DFT results

crystal & space group & case & functional & remark & result & measured \\
\hline
Bi2Se2Te & #160 & atomically thin sheet, 1-layer & GW (G₀W₀@PBEsol) & - & theoretical Eg^dir 1.762 eV & bulk Bi2Se2Te (alloy, R-3m): band gap = 0.25 eV (ARPES at 10-80 K) \\
Y6GaSb2 & P-62m & (10-10) surface, 7.1 Å film & SG4 & - & vacuum work function 3.06 eV & - \\
Be3CdZn2Te6 & P3m1 & Br substituting for Te (site 2 of 6), 1 in 24 & HSE06 & doubtful & theoretical maximum bandgap in the neighbourhood of the Fermi energy 1.177 eV; total spin moment ms of the cell 0.500 μB; maximum local spin moment 0.023 μB & - \\
LaAu2Ag2 & #139 & - & PET-OMAD-S (machine-learned potential) & without LO-TO splitting & highest Γ-point phonon frequency 152 cm^-1 & - \\
alpha-B & R-3m & Fe substituting for B (6-fold site), 1 in 48 & MACE-MPA-0 (machine-learned potential) & - & ΔE_sub 2.08 eV & - \\
Ge5Si11 & #8 & neutral vacancy on the Si sublattice (V_Si) (site 7 of 11), 32-atom supercell & HSE06 & - & theoretical energy separation between the highest filled and lowest empty states 0.000 eV & - \\
Sr2Pd2Ga(100) surface & #71 & film thickness 8.6 Å & HSE06 & - & theoretical E_gap 0.00 eV & - \\
Hf2VSnS8 & #10 & - & rVV10 & - & compression modulus 38 GPa & - \\
FePt2Zn(110) surface & #123 & film thickness 9.8 Å & mBEEF & - & mean density of states in a window of roughly ±0.2 eV centred on EF 0.546 states/eV per atom; spin polarization around the Fermi energy -43.71 %; maximum local spin moment 3.376 μB & - \\
HfNi2Si2 & I4/mmm & - & r2SCAN+SOC & - & mean density of states in a window of roughly ±0.4 eV centred on EF 0.530 states/eV per atom & - \\
Zr4NiCu & I422 & Hf substituting for Zr, 1 in 16 & SevenNet-0 (machine-learned potential) & - & ΔE_sub -0.06 eV & - \\
stannite-type Cu2ZnGeS4 & - & In atom occupying a Ge lattice site (In_Ge), 1 in every 5 substituted & optB88-vdW & doubtful: it includes the strain energy of another functional's geometry & ΔE_sub -0.49 eV & - \\